Relaxed structures from a DFT study of Co on Ba's site in BaTiO3 (R3m)

They can include metastable forms and reference structures, such as a clean host or a free molecule. Learned potentials proposed many of the starting structures, and made any amorphous part.

A periodic cell (Ba11CoO36Ti12, charge +2, atomic moments summing to 2.9 μB), relaxed in DD-RSH-CAM with forces of up to 0.23 eV/Å left:
60
Lattice="-5.6797 6.5584 -4.6628 2.8399 8.198 4.6628 5.6797 6.5584 -4.6628" pbc="T T T"
Ba 0.04 9.846 -6.953
O 2.807 9.875 -7.001
O -2.89 9.798 -6.901
O -1.454 12.294 -6.904
O -0.025 14.753 -6.891
O 1.458 17.284 -6.87
O 1.379 12.319 -6.835
Ti -0.006 13.124 -6.045
Ti -2.719 8.32 -5.82
Ba 0.038 6.559 -4.654
O -3.154 6.542 -4.641
O 2.805 6.53 -4.617
O -1.479 8.944 -4.583
O 4.237 9.071 -4.624
O -0.021 11.377 -4.557
Ba -2.822 11.47 -4.629
Ba 2.864 11.469 -4.638
O 1.512 14.015 -4.553
Ba 0.024 16.373 -4.635
O 2.899 16.461 -4.568
O 1.367 9.026 -4.541
O 4.232 13.977 -4.539
Ti 5.662 9.748 -3.662
Ti 0.134 9.857 -3.512
Ti 2.908 14.701 -3.544
Ti -2.722 4.829 -3.363
Ba 0.196 13.021 -2.473
Ba 2.876 8.202 -2.359
Ba 0.042 3.252 -2.305
O -1.455 5.749 -2.307
Ba -2.863 8.178 -2.32
O 1.403 10.626 -2.271
Ba 5.722 13.082 -2.325
O 1.346 5.782 -2.227
O -0.034 8.144 -2.204
O 4.19 10.696 -2.211
O -1.489 10.75 -2.197
O 2.857 13.111 -2.248
O 1.307 15.602 -2.204
O 4.276 15.613 -2.223
O -2.822 13.279 -2.035
O -1.564 15.47 -2.039
Ti 0.069 6.556 -1.226
Ti -2.869 11.325 -1.165
Ti 2.974 11.511 -1.186
Ti 5.752 16.24 -1.197
Co -1.877 14.199 -0.775
Ba 0.027 9.824 0.002
O -1.552 12.598 0.045
O 1.388 2.543 0.105
O -0.021 4.885 0.081
O 1.453 7.357 0.103
O 2.861 9.817 0.131
O 4.225 12.303 0.051
O 7.006 12.275 0.13
O 1.292 12.367 0.075
O 4.209 7.409 0.167
Ti 2.824 8.21 1.04
Ti 5.803 13.154 1.073
O 1.321 9.067 2.365

A periodic cell (Ba11CoO36Ti12, charge +1, atomic moments summing to 3.9 μB), relaxed in DD-RSH-CAM with forces of up to 0.15 eV/Å left:
60
Lattice="-5.6797 6.5584 -4.6628 2.8399 8.198 4.6628 5.6797 6.5584 -4.6628" pbc="T T T"
Ba 0.033 9.866 -6.983
O 2.815 9.878 -6.981
O -2.886 9.785 -6.889
O 1.355 12.334 -6.85
O 1.468 17.295 -6.866
Ti -0.027 13.127 -6.044
Ti -2.732 8.272 -5.831
Ba 0.016 6.553 -4.659
Ba 2.851 11.475 -4.652
O -3.051 6.533 -4.615
O 2.785 6.541 -4.618
O -1.452 8.97 -4.576
O 4.234 9.076 -4.611
O -0.016 11.39 -4.552
Ba -2.832 11.468 -4.642
Ba 0.025 16.381 -4.646
O 2.892 16.442 -4.568
O 1.361 9.036 -4.537
O -1.463 13.965 -4.51
O 1.501 14.005 -4.548
O 4.229 13.977 -4.54
Ti 5.656 9.749 -3.648
Ti 2.897 14.723 -3.565
Ti 0.084 9.842 -3.546
Ti -2.731 4.828 -3.424
Ba 0.156 13.036 -2.445
O -1.45 5.753 -2.285
Ba -2.871 8.17 -2.341
Ba 2.845 8.199 -2.35
Ba 5.719 13.089 -2.329
O 1.337 5.782 -2.229
O 4.218 5.75 -2.233
O -0.035 8.153 -2.208
O 5.644 8.209 -2.233
O -1.483 10.729 -2.213
O 1.418 10.655 -2.247
O 4.19 10.694 -2.218
O 2.845 13.11 -2.234
O 1.33 15.613 -2.219
O 4.271 15.623 -2.225
O -1.528 15.496 -2.058
O -2.817 13.25 -2.048
Ti 0.042 6.544 -1.234
Ti -2.84 11.364 -1.179
Ti 2.93 11.489 -1.22
Ti 5.738 16.262 -1.211
Co -1.884 14.219 -0.697
Ba 0.03 9.825 0
O 1.38 2.534 0.115
O -0.022 4.892 0.08
O 1.458 7.362 0.113
O 2.869 9.808 0.13
O 1.355 12.335 0.107
O 4.265 12.297 0.072
O 7.017 12.292 0.131
O -1.484 12.511 0.064
Ti 5.761 13.141 1.049
Ti 2.847 8.197 1.07
O 1.324 9.069 2.38
Ba 2.883 11.439 2.357

A periodic cell (Ba11CoO36Ti12, atomic moments summing to 2.9 μB), relaxed in DD-RSH-CAM with forces of up to 0.15 eV/Å left:
60
Lattice="-5.6797 6.5584 -4.6628 2.8399 8.198 4.6628 5.6797 6.5584 -4.6628" pbc="T T T"
Ba 0.029 9.852 -6.986
O 2.819 9.872 -6.958
O -2.875 9.794 -6.891
O 1.346 12.343 -6.874
O -0.035 14.765 -6.884
O 1.465 17.278 -6.86
Ti -0.021 13.129 -6.024
Ba 0.005 6.556 -4.653
Ba 2.853 11.477 -4.66
O -2.956 6.541 -4.603
O 2.787 6.543 -4.605
O -1.438 8.988 -4.578
O 4.236 9.068 -4.592
O -0.005 11.409 -4.559
Ba -2.837 11.458 -4.647
O 1.488 13.987 -4.552
Ba 0.022 16.39 -4.638
O 2.88 16.414 -4.559
O 1.366 9.041 -4.537
O -1.459 13.958 -4.532
O 4.229 13.969 -4.536
Ti 5.661 9.748 -3.639
Ti 0.072 9.852 -3.555
Ti 2.882 14.739 -3.579
Ba -2.853 8.177 -2.353
Ba 0.098 13.069 -2.393
O -1.439 5.76 -2.257
Ba 2.838 8.201 -2.334
O 1.41 10.655 -2.251
Ba 5.724 13.096 -2.329
O 1.343 5.779 -2.229
O 4.22 5.751 -2.231
O -0.031 8.155 -2.208
O -1.479 10.716 -2.221
O 4.189 10.692 -2.221
O 2.834 13.104 -2.226
O 1.352 15.613 -2.231
O 4.277 15.619 -2.22
O -2.835 13.192 -2.121
O -1.477 15.532 -2.149
Ti 0.029 6.543 -1.243
Ti -2.824 11.42 -1.209
Ti 2.927 11.491 -1.214
Ti 5.736 16.288 -1.216
Ti 0.077 16.419 -1.19
Co -2.01 14.298 -0.595
Ba 0.028 9.825 0.005
O 1.374 2.503 0.116
O -0.005 4.876 0.097
O 1.459 7.367 0.111
O 2.862 9.805 0.12
O 1.363 12.326 0.108
O 4.266 12.295 0.07
O 7.032 12.31 0.129
O -1.452 12.43 0.082
Ti 2.877 8.181 1.097
Ti 5.768 13.147 1.064
Ti 0.063 13.04 1.173
O 1.334 9.067 2.397
Ba 2.874 11.442 2.35

A periodic cell (Ba11CoO36Ti12, charge -1, atomic moments summing to 2 μB), relaxed in DD-RSH-CAM with forces of up to 0.18 eV/Å left:
60
Lattice="-5.6797 6.5584 -4.6628 2.8399 8.198 4.6628 5.6797 6.5584 -4.6628" pbc="T T T"
Ba 0.012 9.863 -6.992
O -2.853 9.785 -6.852
O 2.848 9.755 -6.854
O -1.417 12.301 -6.882
O -0.002 14.754 -6.889
O 1.408 12.299 -6.849
O 1.49 17.243 -6.844
Ti -0.05 13.144 -5.986
Ba -2.847 11.469 -4.651
Ba 2.858 11.483 -4.675
Ba 0.006 16.409 -4.655
O -2.832 6.531 -4.552
O 2.864 6.521 -4.554
O 4.302 9.008 -4.555
O -1.365 13.912 -4.626
O 1.397 18.859 -4.554
O -4.267 9.043 -4.549
O -1.394 9.011 -4.542
O 1.411 9.011 -4.537
O 0.004 11.388 -4.543
O 1.483 13.978 -4.541
O 4.22 13.972 -4.529
O 2.858 16.391 -4.53
Ti 5.68 9.749 -3.627
Ti 0.012 9.833 -3.573
Ti 2.845 14.714 -3.561
Ba -0.004 3.323 -2.355
Ba -2.847 8.178 -2.321
Ba 2.852 8.192 -2.32
Ba 0.011 13.108 -2.341
Ba 5.668 13.076 -2.343
O -1.399 5.778 -2.207
O 1.378 5.774 -2.238
O -0.018 8.175 -2.229
O -1.45 10.692 -2.207
O 1.433 10.689 -2.246
O 4.201 10.696 -2.24
O 2.825 13.12 -2.23
O 1.344 15.612 -2.218
O 4.31 15.595 -2.193
O -2.838 13.119 -2.143
O -1.448 15.583 -2.135
Ti 0.041 6.574 -1.248
Ti -2.833 11.432 -1.186
Ti 2.838 11.427 -1.227
Ti 0.019 16.421 -1.205
Ti 5.656 16.403 -1.211
Ba -0.002 9.855 0.014
O 2.827 9.913 0.035
Ba 2.837 14.722 0.007
O 0.014 4.842 0.115
O 1.371 7.354 0.051
O -1.376 12.304 0.118
O 1.365 12.341 0.119
O 4.332 12.327 0.101
Ti 2.84 8.191 1.045
Ti 5.745 13.156 1.041
Ti -0.057 13.176 1.068
O 1.429 9.001 2.513
Co 2.821 8.19 3.693

A periodic cell (Ba11CoO36Ti12, charge +3, atomic moments summing to 3.8 μB), relaxed in DD-RSH-CAM with forces of up to 0.12 eV/Å left:
60
Lattice="-5.6797 6.5584 -4.6628 2.8399 8.198 4.6628 5.6797 6.5584 -4.6628" pbc="T T T"
Ba 0.027 9.847 -6.928
O 2.872 9.789 -6.944
O -2.833 9.9 -6.909
O -1.443 12.299 -6.929
O -0.019 14.737 -6.882
O 1.385 12.291 -6.843
Ti -0.015 13.128 -6.025
Ti -2.662 8.378 -5.918
Ti 2.668 8.136 -5.667
Ba 0.046 16.375 -4.675
Ba -0.033 6.522 -4.627
O 2.773 6.52 -4.578
O 1.387 8.943 -4.642
O -1.562 8.989 -4.582
O 4.161 9.029 -4.558
Ba 2.818 11.473 -4.633
O -1.452 13.917 -4.595
O 2.88 16.411 -4.57
O 1.376 18.846 -4.552
O -0.036 11.38 -4.546
O 4.233 13.935 -4.545
O 1.48 13.979 -4.534
Ti 5.537 9.696 -3.653
Ti 2.871 14.606 -3.525
Ti -0.003 9.981 -3.381
Ba 0.015 3.367 -2.377
O -1.326 15.692 -2.383
Ba -2.884 8.188 -2.31
Ba 2.794 8.179 -2.31
O 1.377 10.616 -2.326
O 4.219 10.638 -2.251
Ba 0.047 13.097 -2.348
O 2.827 13.102 -2.274
Ba 5.767 13.071 -2.308
O -1.447 5.788 -2.246
O 1.329 5.782 -2.212
O -0.05 8.16 -2.235
O -4.082 10.745 -2.178
O -1.388 10.714 -2.214
O 1.424 15.617 -2.193
O 4.406 15.555 -2.236
Ti -0.05 6.571 -1.302
Ti 3.005 11.485 -1.182
Ti -2.811 11.314 -1.01
O -0.501 14.785 -0.065
O 1.194 2.126 -0.043
Ba 0.019 9.796 0.036
O 2.782 9.864 0.049
O 4.209 12.266 -0.006
O 0.006 4.728 0.118
Ba 2.803 4.929 0.051
O 1.457 7.39 0.149
O -1.404 12.251 0.14
O 1.282 12.446 0.094
Ti 2.869 8.207 0.955
Ti 5.862 13.175 1.113
Ti -0.076 12.89 1.244
O 2.914 7.001 2.631
O 1.768 8.915 2.649
Co 3.42 8.576 3.722

A periodic cell (Ba11CoO36Ti12, atomic moments summing to 1 μB), relaxed in DD-RSH-CAM with forces of up to 0.11 eV/Å left:
60
Lattice="-5.6797 6.5584 -4.6628 2.8399 8.198 4.6628 5.6797 6.5584 -4.6628" pbc="T T T"
Ba 0.004 9.852 -6.99
O -2.878 9.791 -6.867
O 2.808 9.86 -6.937
O -1.452 12.314 -6.882
O -0.027 14.77 -6.889
O 1.482 17.293 -6.862
O 1.368 12.329 -6.832
Ti -0.031 13.125 -6.037
Ba 2.837 11.466 -4.661
O -2.997 6.517 -4.594
O 2.78 6.541 -4.612
O 4.239 9.08 -4.596
O -0.014 11.395 -4.552
Ba 0.019 16.39 -4.649
O 2.878 16.411 -4.559
O -1.42 8.993 -4.54
O 1.359 9.032 -4.528
O -1.446 13.969 -4.519
O 1.501 13.996 -4.546
O 4.236 13.975 -4.539
Ti 5.653 9.747 -3.646
Ti 0.01 9.801 -3.586
Ti 2.891 14.748 -3.58
Ba -2.873 8.174 -2.351
Ba 0.152 13.035 -2.449
Ba 2.841 8.187 -2.349
Ba 5.73 13.097 -2.329
O -1.434 5.775 -2.248
O 1.342 5.787 -2.228
O -0.026 8.169 -2.206
O -1.462 10.726 -2.199
O 1.47 10.676 -2.207
O 4.225 10.687 -2.217
O 2.86 13.1 -2.224
O 1.33 15.61 -2.214
O 4.272 15.617 -2.224
O -2.789 13.211 -2.093
O -1.493 15.578 -2.106
Ti -0.004 6.526 -1.257
Ti -2.832 11.418 -1.2
Ti 2.911 11.463 -1.244
Ti 5.732 16.305 -1.237
Ti 0.015 16.425 -1.223
Co -1.852 14.2 -0.715
Ba 2.833 4.918 0.014
Ba 0.025 9.827 -0.005
Ba 2.828 14.741 -0.006
O 1.393 2.539 0.123
O -0.013 4.894 0.089
O 1.477 7.389 0.133
O 2.871 9.814 0.124
O 1.34 12.336 0.125
O 4.285 12.309 0.098
O 7.021 12.286 0.123
O -1.481 12.43 0.136
Ti 5.746 13.152 1.025
Ti 2.861 8.194 1.083
Ti 0.024 13.034 1.176
Ba 2.859 11.452 2.344
O 1.324 9.077 2.378

A periodic cell (Ba11CoO36Ti12, charge +3, atomic moments summing to 3.8 μB), relaxed in HSE06 with forces of up to 0.16 eV/Å left:
60
Lattice="-5.6797 6.5584 -4.6628 2.8399 8.198 4.6628 5.6797 6.5584 -4.6628" pbc="T T T"
Ba 0.035 9.836 -6.932
O 2.883 9.804 -6.948
O -2.837 9.89 -6.904
O -1.433 12.297 -6.936
O 1.39 12.293 -6.873
O -0.006 14.749 -6.857
Ti 0.016 13.124 -6.016
Ti 2.683 8.128 -5.672
Ba 0.033 16.377 -4.664
Ba -0.028 6.539 -4.62
O 2.767 6.515 -4.574
O -1.54 8.98 -4.602
O 1.406 8.953 -4.64
O -0.027 11.395 -4.578
Ba 2.813 11.459 -4.649
O -1.466 13.907 -4.579
O 1.467 13.946 -4.557
O 2.858 16.395 -4.605
O 4.169 9.044 -4.523
O 4.232 13.921 -4.548
O 1.372 18.825 -4.547
Ti 5.489 9.752 -3.566
Ti 3.032 4.979 -3.524
Ti 2.847 14.59 -3.537
Ti -0.01 9.995 -3.403
Ba 0.024 3.354 -2.364
Ba -2.88 8.166 -2.353
O -1.434 5.788 -2.256
Ba 2.784 8.171 -2.308
O 1.363 10.631 -2.336
O 4.221 10.647 -2.262
O -1.416 10.731 -2.257
Ba 0.025 13.124 -2.327
O 2.832 13.107 -2.283
Ba 5.744 13.081 -2.299
O 1.345 5.779 -2.209
O -0.04 8.166 -2.224
O -4.119 10.743 -2.209
O 1.45 15.61 -2.23
O 4.408 15.567 -2.24
Ti -0.053 6.571 -1.3
Ti 0.177 16.519 -1.27
Ti 2.976 11.505 -1.153
Ti -2.837 11.303 -1.024
O 1.181 2.022 -0.054
O -0.393 14.801 -0.103
Ba 2.811 4.936 0.032
Ba 0.011 9.792 0.029
O 2.779 9.86 0.022
O 4.196 12.263 -0.013
O 0.036 4.717 0.11
O -1.402 12.217 0.132
O 1.312 12.425 0.068
O 1.462 7.406 0.206
Ti 2.908 8.245 0.983
Ti -0.081 12.893 1.206
O 4.358 9.133 2.219
O 1.749 8.969 2.711
O 2.891 7.044 2.783
Co 3.382 8.594 3.789

A periodic cell (Ba11CoO36Ti12, charge +3, atomic moments summing to 2 μB), relaxed in DD-RSH-CAM with forces of up to 0.14 eV/Å left:
60
Lattice="-5.6797 6.5584 -4.6628 2.8399 8.198 4.6628 5.6797 6.5584 -4.6628" pbc="T T T"
O -2.864 9.825 -6.94
Ba 0.011 9.84 -6.92
O 2.848 9.783 -6.937
O -1.445 12.272 -6.941
O 1.385 12.297 -6.869
O -0.014 14.731 -6.891
Ti 0.007 13.135 -6.019
Ti -2.683 8.347 -5.875
Ti 2.654 8.157 -5.71
Ba 0.049 16.361 -4.671
O -3.173 6.55 -4.647
Ba -0.03 6.517 -4.622
O 2.844 6.517 -4.615
O -1.55 8.977 -4.602
O 1.392 8.95 -4.626
Ba 2.826 11.465 -4.644
O 1.468 13.952 -4.561
O 2.868 16.388 -4.571
O 1.394 18.833 -4.569
O 4.189 9.033 -4.548
O -0.028 11.373 -4.549
O 4.222 13.937 -4.539
Ti 5.568 9.727 -3.655
Ti 2.858 14.574 -3.504
Ti 0.023 9.968 -3.384
Ba 0.034 3.367 -2.371
Ba -2.857 8.182 -2.298
Ba 2.812 8.171 -2.337
O 1.385 10.618 -2.329
Ba 0.021 13.097 -2.347
O 2.823 13.102 -2.288
Ba 5.751 13.072 -2.321
O -1.432 5.772 -2.239
O 1.346 5.78 -2.232
O -0.039 8.156 -2.23
O -1.383 10.693 -2.215
O 4.235 10.659 -2.249
O -4.072 10.766 -2.186
O 1.375 15.586 -2.191
O 4.335 15.561 -2.214
Ti -0.033 6.556 -1.296
Ti 3.007 11.465 -1.173
Ti -2.794 11.277 -0.986
Co -2.337 15.153 -0.64
O 1.24 2.214 0.002
Ba 2.814 4.911 0.029
O 4.222 7.356 0.035
Ba 0.022 9.771 0.034
O 2.806 9.877 0.018
O 4.214 12.282 -0.019
O 0.01 4.772 0.106
O 1.466 7.38 0.15
O -1.407 12.236 0.129
O 1.28 12.414 0.088
Ti 2.895 8.223 0.94
Ti 5.876 13.182 1.093
Ti -0.07 12.893 1.216
O 4.262 8.995 2.291
O 1.536 9.134 2.488
O 2.912 7.195 2.649
